Benchmark for KGdP4O12 (P21)

### Volume
| source | value | notes |
|---|---|---|
| r2SCAN meta-GGA | 13.39 Å³/atom | calculated |
| expt. | 13.35 Å³/atom | diffraction |